Computed values

| Compound | Space group | Case | measured | Method | Remark | Result |
|---|---|---|---|---|---|---|
| triclinic RbPH | P1, No. 1 | keeping the CsPH lattice | - | DFT-r2SCAN | - | bulk modulus 6 GPa |
| trigonal LaAlSi2 | P-3m1, No. 164 | - | volume 21.80 Å³/atom (diffraction) | MACE-MPA-0 (machine-learned potential) | - | volume 21.6 Å³ per atom |
| tetragonal molybdenum monoboride | - | at 10 GPa | MoB (α, I41/amd) at ambient pressure: band gap 0 eV (metallic, no gap) | vdW-DF3-opt1 | - | theoretical band gap 0.00 eV |
| hexagonal AgCu3Au3In | P-6m2, No. 187 | at 9 GPa | - | DFT-r2SCAN | - | lattice constant a 5.618 Å; lattice constant c 4.402 Å; density 13.86 g/cm³; mean distance to the nearest neighbour 2.728 Å; shortest distance from Au to its first shell of neighbours 2.723 Å; longest distance from Au to its first shell of neighbours 2.884 Å |
| tetragonal Sr2Ca2AsBiO | I4mm, No. 107 | (110)-plane biaxial strain: +3% | - | PBE0-1/3 | - | theoretical band gap 2.78 eV |
| half-Heusler TiPtGe | F-43m, No. 216 | (110)-plane biaxial strain: +1.2% | - | DFT-r2SCAN | - | hole mass (harmonic mean over directions) 0.609 m_e; energy relative to the unstrained cell 4.383 meV/atom; mean in-plane stress, positive in tension 3.271 GPa |
| triclinic ReSeTe | P-1, No. 2 | - | - | DFT (LDA) | doubtful: it includes the strain energy of another functional's geometry | formation energy -0.18 eV per atom |
| β-cristobalite silica | I-42d, No. 122 | (100)-plane biaxial strain: -2.4% | unstrained SiO2 (P42/mnm): optical gap 8.75 eV (single crystal, 290 K, optical absorption threshold) | DD-r²SCANH | - | theoretical smallest direct gap 10.72 eV |
| orthorhombic NiPd3 | Cmmm, No. 65 | - | - | DFT-PBEsol | - | density of states within about 0.2 eV of the Fermi level 1.679 states/eV per atom; mean Fermi velocity 2.587 10⁵ m/s; spin polarisation near the Fermi level -56.75 %; shear modulus (Hill average) 72.94 GPa; Young's modulus (Hill average) 195.6 GPa; largest spin moment on one atom 0.917 μB |
| tetragonal SrCu2O2 | I4_1/amd, No. 141 | - | - | DFT-PBEsol | - | volume 14.3 Å³ per atom |
| monoclinic Ti2NbTe4 | C2/m, No. 12 | - | - | TM | - | density of states within about 0.2 eV of the Fermi level 0.707 states/eV per atom; spin polarisation near the Fermi level 8.58 %; largest spin moment on one atom 0.458 μB |
| GaAl2As3 | P3m1 | +3.6% biaxial strain in the (0001) plane | - | DFT-r2SCAN | - | hole mass (harmonic mean over directions) 0.200 m_e; mean in-plane stress, positive in tension 5.433 GPa |